Computed values

When SnCr₃O₈ (C2/m) (P = 9 GPa) is calculated with DFT (PBEsol), the net moment is 0.50 μB per atom.
We ran DFT (PBE) on Fe₂LuO₄ (C2/m) (-1% (001) biaxial strain) and found that its net moment is 0.00 μB per atom. Measurements on unstrained Fe2LuO4 (R-3m) find a net moment of 0.414 μB/atom (a saturated moment, from the magnetisation).
We ran r2SCAN meta-GGA on FeGa2Se4 (I-42m) and found that its net moment is 0.00 μB per atom.
When Co₃Pd₃Si₂Ge (Pm) (shear strain of +6.75% between the [001] and [010] directions) is calculated with revTPSS, the net moment is 0.27 μB per atom.
We ran HSE03 on a 2D slab of cobalt(II) chloride (CoCl₂) (+1.5% uniaxial strain along the shortest lattice vector) and found that its net moment is 1.00 μB per atom.
We ran mBJ on GaMnSe₂I (P2/m) and found that its net moment is 0.00 μB per atom.
When Ni₉PtFe₂ (Cmmm) (-1.6% uniaxial deformation along [100]) is calculated with DFT (PBEsol), the net moment is 0.93 μB per atom.
We ran DFT (PBE) on AlPt₂Mn (Fm3̄m) and found that its net moment is 1.05 μB per atom.
When FeCuSrO₃ (P2/m) is calculated with r2SCAN meta-GGA, the net moment is 0.50 μB per atom.
When Co₃Ti₃Ge₂Si (P6̄2m) (-0.5% (0001) biaxial strain) is calculated with DFT-LDA, the net moment is 0.00 μB per atom.
When RhMnNaF₆ (P4₂nm) is calculated with r2SCAN meta-GGA, the net moment is 0.00 μB per atom.
When TiMn5Sn2 (Amm2) (-1.5% biaxial strain in the (100) plane) is calculated with DFT (PBE) (remark: doubtful), the net moment is 1.13 μB per atom.
When GaMnPt₂ (Fm3̄m) is calculated with DFT-LDA, the net moment is 0.99 μB per atom.
When Ni₆FeMn (P4/mmm) (uniaxial [001] strain of +3.6%, laterally clamped) is calculated with DFT (PBE), the net moment is 1.24 μB per atom.
When Li8VO6 (R-3) (+2.25% biaxial strain in the (0001) plane) is calculated with r2SCAN meta-GGA, the net moment is 0.07 μB per atom.
When PdCoFeMn (Amm2) (-1.5% (001) biaxial strain) is calculated with DFT (PBE), the net moment is 2.16 μB per atom.